Calculated properties

Crystal; Symmetry; Functional; Volume [Å³/atom]; observed
IrPt3Sb8; R-3; DFT-r2SCAN; 23; -
C17H10FN3O2; P-1; r2SCAN+rVV10; 10; volume 10.26 Å³/atom (293 K, diffraction)
C16H24N6O6S2; P-1; r2SCAN+rVV10; 9; -
Tl2CdSnS4; I-42m; r2SCAN+rVV10; 25; -
Sc5Ir3; C2/m; DFT-r2SCAN; 19; -
CsTlPu2Cl8; P2/m; r2SCAN+U; 36; -
VNi14Ge; P4/mmm; DFT-r2SCAN; 11; -
PtSnS4; C2/m; r2SCAN+rVV10; 21; -
ScAgZn6; P-6m2; DFT-r2SCAN; 16; -
Na3Ce2AgSe6; C2/m; r2SCAN+rVV10; 25; -
Sr5Fe5O14; Pmmm; r2SCAN+U; 12; -
Cs3Mo2I9; P63/mmc; r2SCAN+U+rVV10; 42; volume 40.18 Å³/atom (diffraction)
AuRhS2; C2/c; DFT-r2SCAN; 18; -
CoNi2Sn4; R-3m; DFT-r2SCAN; 18; -
C15H21N2P; P-1; r2SCAN+rVV10; 9; -
CuPdF4; P2_1/c; r2SCAN+U; 13; -
RbFeF3; Cmmm; r2SCAN+U; 15; -
ordered TaW0.5Mo0.5; Fm-3m; DFT-r2SCAN; 17; -
CsRb2AsBr6; P2_1/c; r2SCAN+rVV10; 37; -
Tl2BrF3; C2/m; r2SCAN+rVV10; 22; -
TlNpO2(CO3); P6_3/mmc; r2SCAN+U; 15; -
ScTi2Mn9; R-3m; DFT-r2SCAN; 15; -
Ca2Ni3CuSi4; P-4m2; DFT-r2SCAN; 15; -
Ca2Co2RhIr2B4; Fmmm; DFT-r2SCAN; 13; -
Y3Ru2Ga3; Cmcm; DFT-r2SCAN; 20; -
(H3S)(BF4); P-1; r2SCAN+rVV10; 11; -
Ta5MoMn4; P4/mmm; DFT-r2SCAN; 15; -
YBiO2Se; P2_1/m; DFT-r2SCAN; 19; -
CaRhSb; Pnma; DFT-r2SCAN; 22; -
W3MoSe4S4; P3m1; r2SCAN+rVV10; 19; -
Ag3ZnAl4; Pmn2_1; DFT-r2SCAN; 16; -
NaCeTeSe; R3m; r2SCAN+rVV10; 30; -